{"compound": "Cr2Te3", "space_group": "R-3", "system": "+1.2% uniaxial strain along [0001]", "method": "SevenNet-l3i5 (machine-learned potential)", "energy relative to the unstrained structure [meV atom⁻¹]": 0.458, "σ_uniaxial (tensile > 0) [GPa]": 0.472}
{"compound": "β-Fe2PO5", "method": "LDA", "N(E) within ~0.4 eV of EF [states/eV per atom]": 0.592, "maximum local spin moment [μB]": 3.492, "experimental value": "Fe2PO5 (Pnma): ordered moment 4.22 μB (for Fe, the larger of two iron sites, at 12.1 K)"}
{"compound": "H3AlO3", "space_group": "P212121", "method": "PBEsol", "calculated VBM–CBM gap [eV]": 5.61}
{"compound": "CsAlO2", "space_group": "Fd-3m", "system": "+1% biaxial strain in the (001) plane", "method": "PBE", "energy relative to the unstrained structure [meV atom⁻¹]": 0.682, "⟨σ∥⟩ (tension positive) [GPa]": 0.942}
{"compound": "Sr2ZrSnO6", "space_group": "Amm2", "method": "MACE-MPA-0 (machine-learned potential)", "frequency of the lowest Γ-point optical mode (negative values denote imaginary frequencies) [cm⁻¹]": 25.72}
{"compound": "Nb4AsP3", "space_group": "C2", "method": "PBE", "atomic volume [Å^3/atom]": 16.4}
{"compound": "Zr3HfO8", "space_group": "Amm2", "method": "r2SCAN", "E_f [eV atom⁻¹]": -3.80}
{"compound": "PbLaNi2S6", "space_group": "Fm-3m", "method": "PBEsol", "atomic volume [Å^3/atom]": 18.1}
{"compound": "Ge2ZrTiO8", "space_group": "P2", "system": "+1.5% biaxial strain in the (001) plane, other dimensions held", "method": "rigid-ion Morse (force field)", "energy relative to the unstrained structure [meV atom⁻¹]": 8.986, "⟨σ∥⟩ (tension positive) [GPa]": 7.971}
{"compound": "Mo2SeTe3", "system": "atomically thin sheet, +0.5% uniaxial strain in its plane, at right angles to a shortest lattice vector", "method": "Stillinger-Weber (force field)", "energy relative to the unstrained structure [meV atom⁻¹]": 0.232, "in-plane uniaxial stress (+ tensile, − compressive) [N/m]": 0.421}
{"compound": "TiW", "space_group": "Pm-3m", "system": "+1% biaxial strain in the (001) plane", "method": "PET-OMAD-S (machine-learned potential)", "frequency of the lowest Γ-point optical mode (negative values denote imaginary frequencies) [cm⁻¹]": 255.7}
{"compound": "alpha-AlH3", "system": "-0.75% biaxial strain in the (10-10) plane", "method": "PBEsol", "frequency of the lowest Γ-point optical mode (negative values denote imaginary frequencies) [cm⁻¹]": 287.6, "average high-frequency dielectric constant": 5.091, "n_avg (long-wavelength limit, mean over directions)": 2.256}
{"compound": "Ba2Ta2O7", "space_group": "Fd-3m", "method": "revPBE", "remark": "doubtful: it includes the strain energy of another functional's geometry", "E_f [eV atom⁻¹]": -2.85}
{"compound": "Ni2Ge", "space_group": "P63/mmc", "system": "at 6 GPa", "method": "PBEsol", "N(E) within ~0.2 eV of EF [states/eV per atom]": 0.581}
{"compound": "LiAlTi2O6", "space_group": "Pmm2", "method": "SevenNet-l3i5 (machine-learned potential)", "remark": "without LO-TO splitting", "maximum zone-center phonon frequency (no LO-TO splitting) [cm⁻¹]": 939}
{"compound": "Mn2AsPS6", "system": "atomically thin sheet, +3% biaxial strain in its plane", "method": "r2SCAN", "remark": "doubtful", "E_vac − E_VBM [eV]": 5.91}